cubic SrF2 in Fm-3m by r2SCAN+D3 -> TO phonon at Γ 226 cm⁻¹ [experimental value: zone-centre TO phonon 217 cm⁻¹ (fluorite, infrared-active F1u mode)]
Tl-2212 (Tl2Ba2CaCu2O8) by LAK -> spin moment of Cu 0.54 μB
AlI3 in P21/c by DFT (PBE) -> lattice constant a 10.349 Å, lattice constant b 6.942 Å, lattice constant c 12.869 Å, cell angle β 108.59 degrees
Ba5Nb4O15 in P-3m1 by RPBE -> electronic permittivity 4.89
BaGa2Si2O8 in C2/c by DFT (PBEsol) (remark: of the electrons alone, at long wavelengths) -> refractive index 1.70, birefringence 0.0169
In4(P2S6)3 in P21/c, on the r2SCAN+rVV10 structure by DD-r2SCANH with spin-orbit coupling -> calculated band gap 3.00 eV
cubic perovskite KNiF3 by PBE+U -> formation energy -2.66 eV/atom
monoclinic NaSbS2 in C2/c by HSE06+D3 -> calculated least direct gap 1.19 eV [experimental value: NaSbS2 (alloy, Fm-3m): smallest direct gap 2.0 eV (film, optical absorption)]
Na2In2SiS6 in Cc by DFT (PBEsol) -> calculated band gap 2.32 eV [experimental value: band gap 3.27 eV (monoclinic)]
PrAs in Fm-3m by r2SCAN meta-GGA -> lattice constant a 6.093 Å [experimental value: a = 6.01 Å (NaCl type, 298 K)]
CsNbB2O6 in Pmn21 by DFT-LDA -> volume 14.1 Å³/atom [experimental value: volume 14.58 Å³/atom (diffraction)]
scheelite-type PbWO4 by r2SCAN+D3 (remark: D3 may have made this false; of the electrons alone, at long wavelengths) -> refractive index 2.15, birefringence 0.0642 [experimental value: refractive index 2.2 (single crystal, at 510 nm), size of the birefringence 0.08 (stolzite, at 589 nm)]